First-principles data

formula	space group	functional	average volume per atom [Å³/atom]	experiment
ZrF4	C2/c	r2SCAN meta-GGA	12.3	ZrF4 (P42/m): volume 12.04 Å³/atom (293 K, diffraction)